Task: estimate the r²SCAN+SOC result for the neutral Mg_Pd defect in Mg₃Pd (#185) (supercell of 24 atoms, under palladium-rich conditions) (remark: doubtful: it includes the strain energy of another functional's geometry).
Answer: energy of formation 2.86 eV

Measurements on Li2CN2 (I4/mmm) find a volume of 11.78 Å³/atom (diffraction).
Q: What does r2SCAN give for Li₂CN₂ (#139)?
A: The average volume per atom is 11.6 Å³/atom.

Q: What does PBEsol give for MoGe (#198)?
A: The average volume per atom is 15.1 Å³/atom.

Task: estimate the r²SCAN+rVV10 result for Mg3Y3Rh2Zn (P31m).
Answer: DOS near EF (about ±0.4 eV) 0.622 states/eV per atom

Q: What does PBEsol give for the Pt_Si defect (next to 4 Si and 4 Zr) in ZrSi₂ (#15) (site fraction 1/20)?
A: The DOS near EF (about ±0.4 eV) is 0.268 states/eV per atom.

Task: estimate the HISS result for Al substituting for Sn in Pd9NiSn2 (P4/mmm) (1 in 4).
Answer: DOS near EF (about ±0.4 eV) 0.376 states/eV per atom, spin polarisation near the Fermi level -17.13 % and highest spin moment of any atom 1.037 Bohr magnetons

Experimentally, Sr3SiO (Pnma) has an optical gap of 0.84 eV (from a Tauc plot for a direct gap, at room temperature, by diffuse reflectance, on a pressed powder).
Task: estimate the CAM-B3LYP result for Ge substituting for Si in Sr3SiO (Pnma) (1 in 8).
Answer: calculated maximum bandgap in the neighbourhood of the Fermi energy 3.558 eV and calculated energy gap between occupied and unoccupied states 3.558 eV

Task: estimate the r2SCAN result for the Zn_Fe defect in L12 Ni₃Fe (#221) (site fraction 1/8).
Answer: DOS near EF (about ±0.4 eV) 0.564 states/eV per atom, spin polarisation near the Fermi level -52.18 %, total spin moment per cell 38.18 Bohr magnetons and highest spin moment of any atom 3.203 Bohr magnetons

Task: estimate the r2SCAN result for La₂IrO₅ (#82).
Answer: DOS near EF (about ±0.4 eV) 0.348 states/eV per atom and highest spin moment of any atom 0.932 Bohr magnetons

Task: estimate the PET-OMat-S (machine-learned potential) result for the Nb₃C₂(0001) surface (#167) (12.5 Å thick film).
Answer: surface energy per unit area 2.97 J m-2

Task: estimate the SevenNet-l3i5 (machine-learned potential) result for Ta₂Nb₄Al₇ (#166).
Answer: ΘD (elastic) 377.9 K

Q: What does rSCAN give for the Si_Ge defect in MgPtPdGe (#216) (site fraction 1/8)?
A: The DOS near EF (about ±0.4 eV) is 0.409 states/eV per atom.